Calculated properties

Q: What does HISS give for MgTiCuZn (space group F-43m, cubic)?
A: The V/N is 15.2 Å^3/atom.

Task: estimate the GGA-PBEsol result for HfSi2GeO8 (space group Cmmm, orthorhombic).
Answer: V/N 9.4 Å^3/atom

Task: estimate the AM05 result for Hf2GaBi3 (space group P-4m2, tetragonal).
Answer: V/N 23.4 Å^3/atom

Task: estimate the rVV10 result for BiSbTe2S (space group P2/m, monoclinic).
Answer: V/N 32.0 Å^3/atom

Q: What does r²SCAN give for Zn4Se2STe (space group Cm, monoclinic)?
A: The V/N is 23.3 Å^3/atom.

Task: estimate the r²SCAN result for GaAlN2 (space group P2/m, monoclinic).
Answer: V/N 8.8 Å^3/atom

Q: What does GGA-PBEsol give for LaCoAl5 (space group P4/mmm) (at 1.5 GPa)?
A: The V/N is 17.9 Å^3/atom.

Q: What does GGA-PBEsol give for Ta10VCr (space group C2/m, monoclinic)?
A: The V/N is 16.8 Å^3/atom.

Q: What does HSE give for LiTlTiF6 (space group P312, trigonal)?
A: The V/N is 16.4 Å^3/atom.

Task: estimate the r2SCAN+rVV10 result for SnSiO4 (space group Cmmm, orthorhombic).
Answer: V/N 9.8 Å^3/atom

Task: estimate the PET-OMat-S (machine-learned potential) result for Ga3AlN3Sb (space group Cm, monoclinic) (under biaxial strain of -1.2% in the (001) plane).
Answer: V/N 14.9 Å^3/atom

Task: estimate the PET-MAD-S 1.6 (machine-learned potential) result for MgYAu2Cd2 (space group P-3m1, trigonal) (under biaxial strain of +0.5% in the (0001) plane).
Answer: V/N 21.2 Å^3/atom

Task: estimate the GGA-PBEsol result for Ba4N2HI (space group R-3m, rhombohedral) (+2.25% uniaxial strain parallel to [0001]).
Answer: V/N 27.0 Å^3/atom

Task: estimate the SevenNet-l3i5 (machine-learned potential) result for LiHgBiF6 (space group P3, trigonal).
Answer: V/N 12.9 Å^3/atom

Q: What does DFT-LDA give for PNS (space group I212121)?
A: The V/N is 16.4 Å^3/atom.

Q: What does r²SCAN give for Nb6Cr (space group C2/m) (+0.5% uniaxial strain along [100])?
A: The V/N is 17.1 Å^3/atom.

Q: What does HSE give for Ti2PtPdGa2 (space group P-6m2, hexagonal) (P = 16 GPa)?
A: The V/N is 13.9 Å^3/atom.

Q: What does PET-MAD-S 1.6 (machine-learned potential) give for MgZnO2 (space group C222, orthorhombic)?
A: The V/N is 11.8 Å^3/atom.

Q: What does DFT-LDA give for Pd7Hg (space group Fm-3m, cubic)?
A: The V/N is 14.7 Å^3/atom.

Q: What does rVV10 give for InAl3Se4 (space group P63mc) (at 1.5 GPa)?
A: The V/N is 25.7 Å^3/atom.

Task: estimate the r²SCAN result for La2AsTe (space group P4/mmm, tetragonal).
Answer: V/N 32.0 Å^3/atom

Task: estimate the r²SCAN result for Rb2HfBr6 (space group I4/m, tetragonal).
Answer: V/N 34.6 Å^3/atom

Task: estimate the r2SCAN+rVV10 result for ReNCl4 (space group I4) (at 4 GPa).
Answer: V/N 19.6 Å^3/atom

Task: estimate the GGA-PBEsol result for ScVO4 (scandium vanadate) (space group P2/c, monoclinic).
Answer: V/N 10.0 Å^3/atom
Experiment gives ScVO4 (I41/amd) a volume of 11.72 Å³/atom (diffraction).

Task: estimate the GGA-PBEsol result for BaFeRuO6 (space group P312) (remark: doubtful).
Answer: V/N 13.8 Å^3/atom

Q: What does r²SCAN give for AlH3 (space group R-3c)?
A: The V/N is 8.3 Å^3/atom.
Experimentally, AlH3 (Pnnm) has a volume of 9.52 Å³/atom (293 K, diffraction).

Task: estimate the r²SCAN result for CsLiZnO2 (space group P3m1, trigonal).
Answer: V/N 14.8 Å^3/atom

Task: estimate the r²SCAN result for wurtzite cadmium oxide (space group P6_3mc, hexagonal).
Answer: V/N 16.5 Å^3/atom
In experiments on CdO (Fm-3m), the volume is 12.94 Å³/atom (diffraction).

Task: estimate the GAM result for LiIrS2 (space group P-3m1, trigonal).
Answer: V/N 16.3 Å^3/atom

Q: What does rVV10 give for SnTi2S5Se (space group Cm, monoclinic)?
A: The V/N is 21.9 Å^3/atom.

Task: estimate the DFT-LDA result for As2O2Se (space group I4/mmm, tetragonal).
Answer: V/N 13.6 Å^3/atom

Q: What does r²SCAN give for HfRuRhGa (space group F-43m) (+4.5% biaxial strain in the (001) plane)?
A: The V/N is 16.0 Å^3/atom.